## Mo2Sc4AsTe [#65]
PET-OMat-S (machine-learned potential) results
remark: doubtful: it relaxed to a cell whose proportions differ from the given one's by over 8%
volume per atom: 21.2 Å3/atom

## AlSrO3 [#221]
PBEsol results
volume per atom: 10.9 Å3/atom

## MgH2 [#225]
LDA results
volume per atom: 8.5 Å3/atom
measured: MgH2 (P42/mnm): volume 10.27 Å³/atom (diffraction)

## MgSe [#59]
r²SCAN results
volume per atom: 28.2 Å3/atom

## C2ClNO [#2], at a pressure of 6 GPa
rVV10 results
volume per atom: 13.1 Å3/atom

## PbGe [#156]
r²SCAN results
volume per atom: 30.3 Å3/atom

## Nb4Cr [R-3m]
HSE06 results
volume per atom: 16.5 Å3/atom

## ZrPt2Zn [P4/mmm]
r²SCAN+SOC results
volume per atom: 16.3 Å3/atom

## HgCs2GeSe4 [#121]
SCAN+rVV10 results
volume per atom: 32.0 Å3/atom

## ZnHg3S4 [#121]
HSE06 results
volume per atom: 24.4 Å3/atom

## MgNi2IrB [#123]
r²SCAN results
volume per atom: 12.0 Å3/atom

## Ag3Ni [#221]
LDA results
volume per atom: 14.5 Å3/atom

## BaY2ZnSe5 [I4/mcm]
PET-MAD-S 1.6 (machine-learned potential) results
volume per atom: 25.3 Å3/atom

## AgTiB [#63]
HSE06 results
volume per atom: 12.6 Å3/atom

## In2Al5As4Bi3 [#160], +0.8% strain applied along the [1-100] axis
MACE-MPA-0 (machine-learned potential) results
volume per atom: 28.8 Å3/atom

## NiIr2 [#71]
LDA results
volume per atom: 12.6 Å3/atom

## Pb3S2Se [#139], at a pressure of 2 GPa
PBEsol results
volume per atom: 25.8 Å3/atom

## BaAlSb2O8 [P-3m1]
SCAN+rVV10 results
volume per atom: 16.3 Å3/atom

## scheelite-type VYO4, (100) biaxial strain, ε = -2%
r²SCAN results
volume per atom: 11.6 Å3/atom
measured: unstrained VYO4 (I41/amd): volume 13.28 Å³/atom (diffraction)

## CuNi4Sc [#216], at a pressure of 2 GPa
r²SCAN results
volume per atom: 12.1 Å3/atom

## Co3Pt3Ni2 [Fmmm]
PET-OMat-S (machine-learned potential) results
volume per atom: 12.8 Å3/atom

## Ta3P5 [#63]
PBEsol results
volume per atom: 17.1 Å3/atom

## Mg4TeSe3 [P63mc]
PET-OMat-S (machine-learned potential) results
volume per atom: 28.7 Å3/atom

## GeSiO4 [#65], at a pressure of 4 GPa
r²SCAN results
volume per atom: 8.4 Å3/atom

## AlIn2N3 [#119], (001) biaxial strain, ε = +1.5%
r²SCAN results
volume per atom: 13.8 Å3/atom

## InZn3LaBa [#156]
HSE06 results
volume per atom: 27.9 Å3/atom

## SnCuNb4 [#97]
SCAN+rVV10 results
volume per atom: 17.6 Å3/atom

## PdAu4Sn [C2/m], +2.25% biaxial strain in the (010) plane
r²SCAN+SOC results
volume per atom: 17.9 Å3/atom

## V3Mo3Ni2 [R32]
r²SCAN results
remark: doubtful
volume per atom: 13.4 Å3/atom

## NbFeF6 [#225], (001) biaxial strain, ε = -1%
LDA results
volume per atom: 15.1 Å3/atom
measured: unstrained NbFeF6 (R-3): volume 14.85 Å³/atom (diffraction)

## GaInS2 [#160], -0.5% strain applied along the [0001] axis
PET-OMat-S+D3(BJ) (machine-learned potential) results
volume per atom: 23.6 Å3/atom

## In2AlAsSb2 [P3m1]
PBEsol results
volume per atom: 30.5 Å3/atom